DFT results

* Ba$_{24}$Ge$_7$O$_{36}$(PO$_4$) (space group #119): r²SCANh density ρ 6.01 g/cc, energy relative to the most stable decomposition products 31 meV/atom
* Ru7B3 (space group P63mc): DFT (LDA) volume 11.0 Å^3/atom [measured: volume 11.37 Å³/atom (diffraction)]
* VTeSe (space group #156): r²SCAN+rVV10 calculated E$_g$ 0.00 eV
* Ti$_2$GeO$_6$ (space group #72): r²SCAN+U total magnetic moment per atom 0.00 Bohr magnetons per atom
* Ca3InSn3 (space group P-1): r²SCAN+rVV10 area-averaged γ of the equilibrium crystal shape (ECS) 0.67 J m-2, area fraction of the dominant facet family in the Wulff shape 24 %, flatness of the Wulff construction 1.104, elongation of the Wulff polyhedron 1.23, Wadell sphericity of the Wulff polyhedron 0.92, formation energy of a 5 nm nanoparticle -0.501 eV/atom
* Zn7Hf8VF48 (space group R-3): PBE0 density ρ 4.50 g/cc, energy relative to the most stable decomposition products 0 meV/atom
* fergusonite lanthanum niobate: hybrid DFT (HSE06) calculated E$_g$^dir 5.42 eV [measured: optical gap 4.35 eV (from a fit that allows for excitons, at an unstated temperature, by diffuse reflectance, on a powder)]
* Ca2LaZn (space group C2/m): r²SCAN+rVV10 volume 33.0 Å^3/atom